Calculated properties

- Sc₃SbS₃ (space group I4₁32, no. 214): HSE theoretical Eg 0.51 eV
- ZrSeS (space group P3̄1m, no. 162): r2SCAN+rVV10 theoretical Eg 0.70 eV [expt.: ZrSeS (alloy, P-3m1): band gap = 1.32 eV (optical absorption)]